First-principles data

## BaZnGeF6 (space group P21/m)
r2SCAN+rVV10 results
K0: 45 GPa

## V3AlC (space group Pm-3m)
r²SCAN results
density: 4.99 g/cc
cohesive energy (E_coh): 5.40 eV atom⁻¹
D(EF): 0.60 per eV per atom

## BaCdAu2(CN)6 (space group C2/m)
r²SCAN results
enthalpy of formation: 0.11 eV atom⁻¹

## Li2MgGeSe4 (space group I-4)
HSEsol results
enthalpy of formation: -1.03 eV atom⁻¹

## bixbyite Sc2O3
r²SCAN results
mean atomic volume: 11.9 Å^3/atom
experimental value: volume 11.92 Å³/atom (diffraction)

## AgNbCl6 (space group P312)
vdW-DF-cx results
enthalpy of formation: -1.19 eV atom⁻¹

## Tl3AsSe3 (space group R3m)
HSE06 results
theoretical energy band gap: 1.27 eV
experimental value: band gap 1.3 eV

## Lu3NiCo2O9 (space group P212121)
r2SCAN+U results
remark: the magnetic order is undecided
largest atomic magnetic moment: 1.61 Bohr magnetons
net magnetization: 0.00 T

## K2NiF4-type Sr2CoO4
r2SCAN+U results
weight fraction released as O2 in the first step: 1.9 %

## SrCuSn2 (space group Cmcm)
PBE results
enthalpy of formation: -0.42 eV atom⁻¹

## Li6OS2 (space group P-3m1)
PBE results
mean atomic volume: 13.0 Å^3/atom

## SbPO2F4 (space group P21)
r2SCAN+D4 results
enthalpy of formation: -2.48 eV atom⁻¹